First-principles data

Cu8Ga (I4/mmm) (+2% uniaxial strain along [001]) was studied in PBEsol, where its mean atomic volume equals 11.7 A^3/atom.

Within HSE06+D3(BJ), CuF3 (No. 12) (+4.5% shear, axes [010] and [001]) is found to have a net magnetic moment μ of 0.50 μB/atom.

CuTi2Sb3 (No. 115) was studied in LDA, where its electronic density of states near the Fermi level (within about 0.2 eV) equals 0.788 states/eV per atom.

Experiment gives C4H11NO2 (P21/c) at ambient pressure a volume of 7.95 Å³/atom (200 K, diffraction). Within rVV10, C4H11NO2 (P21/c) (at 4.5 GPa) is found to have a mean atomic volume of 6.2 A^3/atom.